First-principles data

CsCl-type RuSi, constrained to the RuAl lattice
functional: r2SCAN
remark: without LO-TO splitting
highest optical phonon frequency at Γ: 173 cm-1

Mg<sub>2</sub>ZnO<sub>3</sub> in P-3m1, +0.8% axial strain in the [0001] direction
functional: rigid-ion Morse (force field)
atomic volume: 9.4 A^3/atom

Cs<sub>2</sub>VPbCl<sub>6</sub> in Fm-3m
functional: LAK
remark: doubtful: it includes the strain energy of another functional's geometry
heat of formation: -2.00 eV per atom

TiVO4 in P21/m
functional: MACE-MPA-0+D3(BJ) (machine-learned potential)
lowest optical phonon frequency at Γ (imaginary shown as negative): 21.10 cm-1

strontiofluorite (SrF<sub>2</sub>)
functional: LDA
computed band gap: 6.95 eV

WMo2Re2S10, sheet, +1.2% biaxial strain in its plane
functional: PBE
avg. NN distance r<sub>NN</sub>: 2.399 Å
vertical distance between the top and bottom atoms: 3.184 Å
shortest Re–neighbor distance in the first coordination shell: 2.363 Å
maximum distance from Re to its first-shell neighbors: 2.489 Å

tetragonal FeTe
functional: LDA
net magnetization: 1.15 μ_B/atom

Nb<sub>4</sub>Zn<sub>3</sub>In<sub>6</sub>Si<sub>3</sub> in Pmm2
functional: PET-OMat-S (machine-learned potential)
atomic volume: 18.2 A^3/atom

AsSbSeTe<sub>2</sub> in Imm2
functional: PBE+D3
average DOS within approximately ±0.2 eV of the Fermi level: 0.548 states/eV per atom

Cs2HgS2 in Pbam
functional: PET-MAD-S 1.6+D3(BJ) (machine-learned potential)
atomic volume: 36.4 A^3/atom

ordered Ga<sub>0.5</sub>In<sub>0.5</sub>CuO<sub>2</sub> in C2/m
functional: MACE-MPA-0 (machine-learned potential)
G<sub>VRH</sub>: 44.05 GPa
isotropic Young's modulus in the Voigt–Reuss–Hill (VRH) scheme: 118.4 GPa
Hill-averaged Poisson ratio: 0.344
longitudinal acoustic velocity (polycrystalline average): 5.533 km s⁻¹
speed of sound (shear waves, polycrystal): 2.701 km s⁻¹
Debye temperature from elastic constants: 385.1 K

RuAl<sub>2</sub> in I4/mmm, pressure: 20 GPa
functional: TPSS
computed band gap: 0.00 eV
experiment: RuAl2 (Fddd) at ambient pressure: band gap = 0.3 eV (polycrystal, 95% dense, Arrhenius fit of resistivity above 500 K)